{"compound": "TlAgMg3Te5", "space_group": "P1", "method": "r²SCAN+rVV10", "net magnetization [μ_B/atom]": 0.0}
{"compound": "Zr3Ti2Ge3", "space_group": "P63/mcm", "method": "DFT (r2SCAN)", "shear modulus [GPa]": 86, "Young's modulus (Y) [GPa]": 214}
{"compound": "ZnNi3Cr8", "space_group": "C2/m, no. 12", "method": "DFT (r2SCAN)", "E_f [eV atom⁻¹]": 0.0}
{"compound": "V12O13", "space_group": "R-3, no. 148", "method": "DFT (r2SCAN)", "calculated bandgap [eV]": 0.2}
{"compound": "Pt2SbTe3", "space_group": "C2/m, no. 12", "method": "DFT (r2SCAN)", "mean atomic volume [Å³ per atom]": 25}
{"compound": "SnSeO4F2", "space_group": "P4/n, no. 85", "method": "hybrid DFT (HSE06)", "calculated bandgap [eV]": 5.4}
{"compound": "Al7Cu16LaCa5", "space_group": "I4mm, no. 107", "system": "H interstitial defect", "method": "BEEF-vdW", "remark": "in a cell of 29 atoms", "interstitial hydrogen binding energy [eV]": 1.03, "relaxation volume of one H interstitial [Å³]": -4.9}
{"compound": "Ni3Li2O6", "space_group": "C2/m, no. 12", "method": "DFT (r2SCAN)", "calculated bandgap [eV]": 0.4}
{"compound": "Al12Ga8MgSr8Li9Si2N31", "space_group": "P1, no. 1", "method": "hybrid DFT (HSE06)", "calculated smallest valence-to-conduction band separation at the same k-point [eV]": 3.49, "calculated band gap in the presence of spin-orbit coupling [eV]": 3.45}
{"compound": "WSr24Si7O8", "space_group": "Pm, no. 6", "method": "r²SCAN+rVV10", "net magnetization [μ_B/atom]": 0.0}
{"compound": "Cu2SrO4", "space_group": "I4_1/a, no. 88", "method": "DD-r²SCANH with spin-orbit coupling", "calculated bandgap [eV]": 2.1}
{"compound": "Nb2CuNaS4", "space_group": "P3m1, no. 156", "method": "DFT (r2SCAN)", "shear modulus [GPa]": 53, "Young's modulus (Y) [GPa]": 134}
{"compound": "CdHf", "space_group": "P4/mmm, no. 123", "method": "DFT (r2SCAN)", "bulk modulus B [GPa]": 87}
{"compound": "FeAl", "space_group": "P4/mmm", "method": "r²SCAN with the RPA's correction", "RPA-corrected mean E_vac for a set of vacancies [eV]": 1.26}
{"compound": "HfY2CaTe6", "space_group": "C2/m, no. 12", "method": "hybrid DFT (HSE06)", "calculated smallest valence-to-conduction band separation at the same k-point [eV]": 2.04}
{"compound": "Ti4Ge3Si", "space_group": "P21/m", "method": "DFT (r2SCAN)", "average vacancy-set energy [eV]": 1.68}
{"compound": "SnTe (tin telluride)", "space_group": "Pnma, no. 62", "method": "r²SCAN+rVV10", "bulk modulus B [GPa]": 25, "observed": "SnTe (Fm-3m): bulk modulus 37.8 GPa (isotropic average of measured elastic constants)"}
{"compound": "Dy2NaRbO4", "space_group": "P6_3/mmc, no. 194", "method": "DFT (r2SCAN)", "remark": "4f moments left out", "net magnetization [μ_B/atom]": 0.0}
{"compound": "CoMn", "space_group": "Pm-3m, no. 221", "method": "DFT (r2SCAN)", "current spin polarisation (positive for majority spin) [%]": 84, "minimum plasma frequency over all directions [eV]": 5.40, "largest principal value of the plasma frequency tensor [eV]": 5.40, "ρλ product [10⁻¹⁶ Ω m²]": 7.6, "minimum ρλ over the transport axes [10⁻¹⁶ Ω m²]": 7.6, "ρλ along the worst axis [10⁻¹⁶ Ω m²]": 7.6}
{"compound": "VSiO3", "space_group": "C2/c, no. 15", "method": "r²SCAN+U", "bulk modulus B [GPa]": 148}
{"compound": "1T-tantalum carbosulfide", "space_group": "P-3m1, no. 164", "method": "r²SCAN+rVV10", "bulk modulus B [GPa]": 78}
{"compound": "S3O9 (sulfur trioxide trimer)", "space_group": "R3m, no. 160", "system": "(10-11) surface", "method": "DFT (r2SCAN)", "E_surf [J m-2]": 0.0}
{"compound": "FeLa2LiO6", "space_group": "R-3, no. 148", "method": "hybrid DFT (HSE06)", "calculated smallest valence-to-conduction band separation at the same k-point [eV]": 2.84}
{"compound": "WMoO6", "space_group": "P21/c", "method": "DFT (r2SCAN)", "net magnetization [μ_B/atom]": 0.0}
{"compound": "KS6", "space_group": "P1, no. 1", "method": "r²SCAN+rVV10", "E_f [eV atom⁻¹]": -0.3}
{"compound": "Rh2ThGe2", "space_group": "I4/mmm, no. 139", "method": "hybrid DFT (HSE06)", "ρ_calc [g/cm^3]": 10.82, "ΔE vs. competing phases [meV per atom]": 14}
{"compound": "DyLi3As2", "space_group": "P-3m1, no. 164", "method": "DFT (r2SCAN)", "mean atomic volume [Å³ per atom]": 17}
{"compound": "MoHfC2", "space_group": "P6_3/mmc, no. 194", "method": "DFT (r2SCAN)", "ρ_calc [g/cm^3]": 11.08, "cohesion energy [eV atom⁻¹]": 7.44, "electronic density of states at the Fermi level N(E_F) [per eV per atom]": 0.028}
{"compound": "AuV3B5", "space_group": "P-3m1, no. 164", "method": "DFT (r2SCAN)", "ρ_calc [g/cm^3]": 8.08, "ΔE vs. competing phases [meV per atom]": 59, "cohesion energy [eV atom⁻¹]": 6.02, "electronic density of states at the Fermi level N(E_F) [per eV per atom]": 0.47}
{"compound": "Th2La3Ge3", "space_group": "P6_3/mcm, no. 193", "system": "(10-11) surface", "method": "DFT (r2SCAN)", "E_vac − E_F [eV]": 2.9}
{"compound": "In9Cd5Ni21Sb7", "space_group": "P-6, no. 174", "system": "(0001) surface, slab: large", "method": "DFT (r2SCAN)", "ΔE_H* (r2SCAN) [eV]": -0.78, "ΔE_S* (r2SCAN) [eV]": -1.27, "hydrogen adsorption energy minus sulfur adsorption energy with the r2SCAN meta-GGA functional [eV]": 0.48}
{"compound": "La2Se2S", "space_group": "Pnma, no. 62", "method": "hybrid DFT (HSE06)", "calculated bandgap [eV]": 1.1}